Calculated properties

formula  space group  case  functional  remark  result  expt.
orthorhombic TiNb  Imma  -  r2SCAN meta-GGA  doubtful  electron-phonon coupling constant λ 1.640; electronic mean free path ℓ at room temperature 1.151 nm  TiNb (alloy, Im-3m): electron–phonon coupling constant 0.888 (by McMillan's formula, McMillan formula)
hexagonal HfScB₄  P6/mmm  2/2 SL  DFT (PBEsol)  doubtful  electron-phonon coupling constant λ 0.292  -
orthorhombic Ru₂GeSb  Pmc2₁  -  r2SCAN meta-GGA  -  electron-phonon coupling constant λ 0.335; electronic mean free path ℓ at room temperature 3.705 nm  -
monoclinic TiSiTa₂C₄  P2/m  in the unit cell of TiAlTa₂C₄  DFT (PBEsol)  -  electron-phonon coupling constant λ 0.599; electronic mean free path ℓ at room temperature 4.765 nm  -
TaHfSi  Fmmm  on the lattice of TaNbSi  DFT (PBEsol)  -  electron-phonon coupling constant λ 0.341; electronic mean free path ℓ at room temperature 6.559 nm  -
HfZrB2  Amm2  -  r2SCAN meta-GGA  -  electron-phonon coupling constant λ 0.425; electronic mean free path ℓ at room temperature 4.970 nm  -
orthorhombic HfNb₂Mo₃  Cmmm  -  r2SCAN meta-GGA  -  electron-phonon coupling constant λ 0.702; electronic mean free path ℓ at room temperature 5.741 nm  -
TiPtZn  Cmcm  on the lattice of HfPtZn  r2SCAN meta-GGA  -  electron-phonon coupling constant λ 1.010; electronic mean free path ℓ at room temperature 2.683 nm  -
TiNiSi4  P4/mmm  -0.8% biaxial strain in the (100) plane  DFT (PBEsol)  -  electron-phonon coupling constant λ 0.249; electronic mean free path ℓ at room temperature 11.09 nm  -
cubic BaCd₂  Fd-3m  -  r2SCAN meta-GGA  -  electron-phonon coupling constant λ 1.380; electronic mean free path ℓ at room temperature 1.583 nm  -
orthorhombic W₂C  Pnnm  -  r2SCAN meta-GGA  -  electron-phonon coupling constant λ 0.798; electronic mean free path ℓ at room temperature 3.846 nm  -
LiRuGa2  Fm-3m  -  DFT (PBEsol)  -  electron-phonon coupling constant λ 0.676; electronic mean free path ℓ at room temperature 5.030 nm  -
PdAuAgIn  Pmmm  on the lattice of PdAuCuIn  DFT (PBEsol)  -  electron-phonon coupling constant λ 0.234; electronic mean free path ℓ at room temperature 18.34 nm  -
orthorhombic ZrTa₂MoB₄  Pmm2  -  r2SCAN meta-GGA  -  electron-phonon coupling constant λ 0.272; electronic mean free path ℓ at room temperature 11.92 nm  -
BaSrAlGe  Amm2  -  DFT (PBEsol)  doubtful  electron-phonon coupling constant λ 0.335; electronic mean free path ℓ at room temperature 3.780 nm  -
orthorhombic LaCuGa₂Al  Imm2  -  r2SCAN meta-GGA  -  electron-phonon coupling constant λ 0.295; electronic mean free path ℓ at room temperature 12.40 nm  -
orthorhombic WV₃N₄  Pmm2  in the unit cell of WMo₃N₄  DFT (PBEsol)  -  electron-phonon coupling constant λ 0.223; electronic mean free path ℓ at room temperature 8.052 nm  -
Y2NiP  Amm2  -  r2SCAN meta-GGA  -  electron-phonon coupling constant λ 0.413; electronic mean free path ℓ at room temperature 3.904 nm  -
cubic MgZrRhIn  F-43m  -  DFT (PBEsol)  doubtful: two programs disagree under PBEsol  electron-phonon coupling constant λ 0.734  -
monoclinic ZrVC  C2/m  -  r2SCAN meta-GGA  -  electron-phonon coupling constant λ 0.353; electronic mean free path ℓ at room temperature 4.631 nm  -
cubic MgRuIrSn  F-43m  -  r2SCAN meta-GGA  -  electron-phonon coupling constant λ 0.110; electronic mean free path ℓ at room temperature 35.44 nm  -
Ru5Rh3  Amm2  -  r2SCAN meta-GGA  -  electron-phonon coupling constant λ 0.465; electronic mean free path ℓ at room temperature 5.952 nm  -
cubic CaZn₂In  Fm-3m  -  r2SCAN meta-GGA  -  electron-phonon coupling constant λ 0.392; electronic mean free path ℓ at room temperature 12.83 nm  -
tetragonal Hf₂ZrRh  P4/mmm  -  r2SCAN meta-GGA  doubtful  electron-phonon coupling constant λ 0.897  -